Al3ScN4 (Pm-3m, no. 221), at 8 GPa by DFT-r2SCAN -> static dielectric constant ε0 29.2; vs measured: Al0.75Sc0.25N (wurtzite, P63mc): static permittivity 12.5 (film, along c, impedance spectroscopy)
Al2Ga2P3As (Amm2, no. 38), +2.4% uniaxial deformation along [010], cell otherwise fixed by DFT-PBE -> static dielectric constant ε0 12.5
NbYBa2O6 (Fm-3m, no. 225), +1.5% [111] uniaxial strain by DFT-PBE -> static dielectric constant ε0 87.7; vs measured: unstrained NbYBa2O6 (Fm-3m): static permittivity 29 (ceramic, 300 K, at 4.9 GHz)
LiGaMo2O8 (P-1) by DFT-PBEsol -> static dielectric constant ε0 10.6
RbH (Fm-3m, no. 225), constrained to the KH lattice by DFT-r2SCAN -> static dielectric constant ε0 6.0
TiO2-II by DFT-PBE -> static dielectric constant ε0 82.0; vs measured: TiO2 (rutile, P42/mnm): static permittivity 100 (static)
LiZnP (F-43m), +1% uniaxial strain along [001], other dimensions held by DFT-PBEsol -> static dielectric constant ε0 15.3; vs measured: unstrained LiZnP (zincblende, F-43m): static permittivity 9.6
PtNa2H6 (Fm-3m, no. 225), biaxial ε∥ = +2%, (001) plane by DFT-PBEsol -> static dielectric constant ε0 7.3
ZrHfO4 (P-4m2, no. 115), constrained to the HfTiO4 lattice by DFT-PBEsol -> static dielectric constant ε0 28.3; vs measured: Hf0.5Zr0.5O2 (orthorhombic Pca2_1 (ferroelectric), Pca21): static permittivity 32 (film, 10 nm, 300 K, capacitance-electric field measurement)
SnTiBa2O6 (Fm-3m, no. 225) by DFT-PBEsol -> static dielectric constant ε0 31.0
SnGeC14 (P-4m2), +0.5% biaxial strain in the (001) plane by DFT-PBE -> static dielectric constant ε0 7.9
AlInN2 (P3m1, no. 156) by DFT-PBE (remark: doubtful) -> static dielectric constant ε0 11.3
alpha-CsReO4 (I41/amd) by DFT-PBEsol -> static dielectric constant ε0 6.6
A-La2O3 by revPBE -> static dielectric constant ε0 34.9; vs measured: static permittivity 30 (hexagonal)
GaYN2 (P3m1, no. 156), biaxial ε∥ = -1.2%, (0001) plane by DFT-PBEsol -> static dielectric constant ε0 13.8
CdBaPF (P4/nmm, no. 129), biaxial ε∥ = +1.5%, (001) plane by DFT (LDA) (remark: doubtful) -> static dielectric constant ε0 18.4
AgNaClBr (R3m, no. 160), biaxial ε∥ = +2%, (0001) plane by DFT-PBE -> static dielectric constant ε0 12.1
GeSiN2O (Cm, no. 8) by DFT-PBEsol -> static dielectric constant ε0 6.9
AlBP2 (P3m1, no. 156) by DFT-PBEsol (remark: doubtful) -> static dielectric constant ε0 11.0
rock-salt MgSe (Fm-3m), +1.5% uniaxial strain along [110], other dimensions held by DFT-PBE -> static dielectric constant ε0 21.3
B2 RbBr by DFT-PBEsol -> static dielectric constant ε0 7.8; vs measured: RbBr (Fm-3m): static permittivity 5 (at 2 MHz)
AlN (Fm-3m), -1% biaxial strain in the (111) plane by DFT-PBEsol -> static dielectric constant ε0 17.0; vs measured: unstrained AlN (P63mc): static permittivity 8.8 (298 K)
zincblende BP by DFT-PBE -> static dielectric constant ε0 9.3; vs measured: static permittivity 11 (zincblende, 300 K)
tetragonal ZrOS (P4/nmm), +1% biaxial strain in the (001) plane by DFT-PBE (remark: doubtful) -> static dielectric constant ε0 24.1